Calculated properties

DFT-PBE gives Os2Co2CaB4 [P-4] a cell volume per atom of 11.6 Å³/atom. DFT (r2SCAN) gives ZnPtLiNa [F-43m] a cell volume per atom of 15.5 Å³/atom. Experiment gives NbRbO3 (P-1) a volume of 17.27 Å³/atom (diffraction). r2SCAN+rVV10 predicts that NbRbO3 [R3m] has a cell volume per atom of 13.5 Å³/atom. r2SCAN+rVV10 predicts that AuTlRb2S2 [Cc] has a cell volume per atom of 32.7 Å³/atom.